DFT results

ordered Ga0.75Al0.25 (Cm) was studied in DFT (r2SCAN), where its formation energy equals 0.03 eV/atom.
Within r2SCAN+rVV10, Li3TaSb8O16 (C222) is found to have a formation energy of -1.80 eV/atom.
CsNiO2 (Cmce) was studied in r2SCAN+U, where its formation energy equals -1.19 eV/atom.
Within r2SCAN+rVV10, Cs5Na4Bi (P4/m) is found to have a formation energy of -0.08 eV/atom.
As measured, NiS (P63/mmc) has a formation enthalpy of -92.8 kJ/mol (NiAs type, 298 K). Within DFT (r2SCAN), alpha-nickel sulphide (P6_3/mmc) is found to have a formation energy of -0.49 eV/atom.
Ca3Fe2O7 (Cmc2_1) was studied in DFT (r2SCAN), where its formation energy equals -2.43 eV/atom.
Within r2SCANh, Ni3MnO6 (R3) is found to have a formation energy of -1.48 eV/atom.
Within r2SCAN+rVV10, LaThSbTe (R3m) is found to have a formation energy of -1.43 eV/atom.
Experimentally, TiO (C2/m) has a formation enthalpy of -542.6 kJ/mol (298 K, Kubaschewski thermochemical tables). Within DFT-PBEsol, alpha-TiO (C2/m) is found to have a formation energy of -2.65 eV/atom.
Within r2SCAN+U, CdNiPt2O6 (Cmmm) is found to have a formation energy of -0.96 eV/atom.
Within DFT (r2SCAN), Si2O3 (disilicon trioxide) (R-3c) is found to have a formation energy of -2.59 eV/atom.
LiBe2AlS4 (I-42m) was studied in DFT (r2SCAN), where its formation energy equals -1.29 eV/atom.
In the lab, HgI2 (red, P42/nmc) shows a formation enthalpy of -105.44 kJ/mol. Within r2SCAN+rVV10, orange mercury diiodide (P4_2/nmc) is found to have a formation energy of -0.33 eV/atom.
Within r2SCAN+rVV10, Ca3AlGeTe2 (R3m) is found to have a formation energy of -1.27 eV/atom.
Pd3Si2 (P2_1/m) was studied in DFT (r2SCAN), where its formation energy equals -0.53 eV/atom.
Within DFT (r2SCAN), CuRu2O4 (Fd-3m) is found to have a formation energy of -0.89 eV/atom.
Pd2CuZn2Al (P2_12_12_1) was studied in DFT (r2SCAN), where its formation energy equals -0.50 eV/atom.
Ru2Os4Ir (P6_3/mmc) was studied in DFT (r2SCAN), where its formation energy equals -0.02 eV/atom.
Experiment gives Ba3(AsO4)2 (R-3m) a formation enthalpy of -3421.7 kJ/mol (298.15 K). Within hybrid DFT (HSE06), Ba3(AsO4)2 (tribarium diarsenate) (R-3m) is found to have a formation energy of -2.38 eV/atom.
MgInAlS4 (Imma) was studied in r2SCAN+rVV10, where its formation energy equals -1.20 eV/atom.
ScZr3Ru4 (R-3m) was studied in DFT (r2SCAN), where its formation energy equals -0.75 eV/atom.
Within DFT (r2SCAN), AgGa2AsS2 (Cmc2_1) is found to have a formation energy of -0.55 eV/atom.
Within DFT (r2SCAN), Fe4Co8Ga3Si (R-3m) is found to have a formation energy of -0.30 eV/atom.
Ti2NbAlC2 (P63/mmc) was studied in DFT-PBEsol, where its formation energy equals -0.78 eV/atom.
MoBO3 (P6_322) was studied in r2SCAN+U, where its formation energy equals -2.32 eV/atom.
YSi3O (P-3m1) was studied in r2SCAN+rVV10, where its formation energy equals -1.40 eV/atom.
MnPt3O6 (Cmmm) was studied in r2SCAN+U, where its formation energy equals -1.04 eV/atom.
Within DFT (r2SCAN), VZn5 (Cmmm) is found to have a formation energy of -0.05 eV/atom.
Within r2SCAN+rVV10, CaCu2SnGeTe4 (R3m) is found to have a formation energy of -0.44 eV/atom.
Sc4N3 (C2/m) was studied in DFT (r2SCAN), where its formation energy equals -1.88 eV/atom.
Mg2In (P-62m) was studied in DFT (r2SCAN), where its formation energy equals -0.13 eV/atom.
Ti2Ir4BeZn (R-3m) was studied in DFT (r2SCAN), where its formation energy equals -0.84 eV/atom.